Computed values

Formula & Symmetry & Case & Method & Remark & Result & measured \\
\hline
corundum-type In2O3 & R-3c & +0.75% shear strain between [0001] and [1-100] & HSE & doubtful & hole eff. mass (directional harmonic avg.) 1.514 m0 & - \\
Ga6AlPSb6 & Imm2, No. 44 & biaxial ε_∥ = -3%, (001) plane & HSE & doubtful: two programs disagree under PBEsol & effective mass of electrons 0.27 m0 & - \\
BeCu2SnSe4 & Ama2, No. 40 & - & PET-OMat-S (machine-learned potential) & - & Voigt–Reuss–Hill shear modulus 19.01 GPa; aggregate Young's modulus Y (VRH) 51.10 GPa; highest Γ-point phonon frequency of the simulation cell 507.8 cm⁻¹; energy per atom referenced to the I-4 atomic arrangement 59.34 meV/atom; Voigt-Reuss-Hill Poisson ratio ν_VRH 0.344; longitudinal sound speed in the polycrystalline material 3.873 km s⁻¹ & - \\
Ir4Mg3Si & I4/mmm, No. 139 & - & PET-MAD-S 1.6 (machine-learned potential) & - & frequency of the lowest Γ-point optical mode (negative values denote imaginary frequencies) 97.51 cm⁻¹ & - \\
Rh4Ni3PtGe4 & P-43m, No. 215 & under 3 GPa pressure & r²SCAN & - & a-axis length 5.587 Å; mass density 10.22 g/cm3; avg. NN distance r_NN 2.405 Å; smallest first-neighbour distance of platinum 2.463 Å; longest center-to-vertex distance in the Pt coordination polyhedron 2.463 Å; relative change in volume ΔV/V_0 -1.522 % & - \\
C6H7FO3 & P1, No. 1 & under 1 GPa pressure & HSE06+D3 & - & a-axis length 5.049 Å; b-axis lattice constant 5.137 Å; cell parameter along the c axis 5.954 Å; mass density 1.823 g/cm3; avg. NN distance r_NN 1.163 Å; smallest first-neighbour distance of carbon 1.084 Å & C6H7FO3 (P1): a = 5.172, b = 5.281, c = 6.082 Å (150 K, X-ray diffraction, on the paper's own axes) \\
Bi2Te3 & R-3c, No. 167 & - & r²SCAN & - & volume per atom 38.5 Å³/atom & Bi2Te3 (R-3m): volume 33.95 Å³/atom (diffraction) \\
Sr4CuAg3Zn2 & Cm & +2% biaxial strain in the (001) plane & r²SCAN & - & volume per atom 27.5 Å³/atom & - \\
T′-La2CuO4 & - & [001]–[110] shear strain: +5.4% & r²SCAN & - & avg. NN distance r_NN 2.203 Å; smallest first-neighbour distance of oxygen 1.997 Å; longest center-to-vertex distance in the O coordination polyhedron 2.382 Å & - \\
Ag6CdGa & P4/mmm, No. 123 & - & vdW-DF3-opt2 & - & volume per atom 17.4 Å³/atom & - \\
Na2H4InO4Cl & P4/nmm, No. 129 & - & MACE-MPA-0+D3(BJ) (machine-learned potential) & - & formation energy -1.53 eV atom⁻¹ & - \\
ordered K0.5Na0.5CuS & Cm, No. 8 & Cm ordering, 64% unlike pairs & GGA-PBEsol & doubtful: it relaxed to a cell whose proportions differ from the given one's by over 8% & volume per atom 19.4 Å³/atom & - \\